DFT results

We ran r²SCAN on a randomly substituted solid solution of V0.5Cr0.5B2 [P6/mmm] and found that its volume is 7.8 Å3/atom.

We ran r²SCAN on Pm2Ni3OsGe4 [P-4m2] and found that its volume is 16.7 Å3/atom.

When a randomly substituted solid solution of Sc2S2.65Se0.35 [Fddd] is calculated with r²SCAN, the volume is 21.7 Å3/atom.

When fluoro-tremolite Ca2Mg5Si8O22F2 is calculated with r²SCAN, the volume is 11.6 Å3/atom. When it is measured, the volume is 11.51 Å³/atom (diffraction).

We ran r²SCAN+rVV10 on TaO2I [Cmcm] and found that its volume is 19.0 Å3/atom.

When Zn(BF4)F [C2/c] is calculated with r²SCAN, the volume is 11.9 Å3/atom.

We ran r²SCAN+U+rVV10 on molybdenum dioxide (MoO2) [R3m] and found that its volume is 11.2 Å3/atom. Experimentally, MoO2 (P21/c) has a volume of 10.83 Å³/atom (diffraction).

We ran r²SCAN+rVV10 on TlSrSeCl [R3m] and found that its volume is 32.0 Å3/atom.

When a randomly substituted solid solution of TiZr (Zr fraction 0.75) [P63/mmc] is calculated with r²SCAN, the volume is 21.9 Å3/atom.

When γ′-tetracobalt nitride is calculated with r²SCAN, the volume is 10.2 Å3/atom.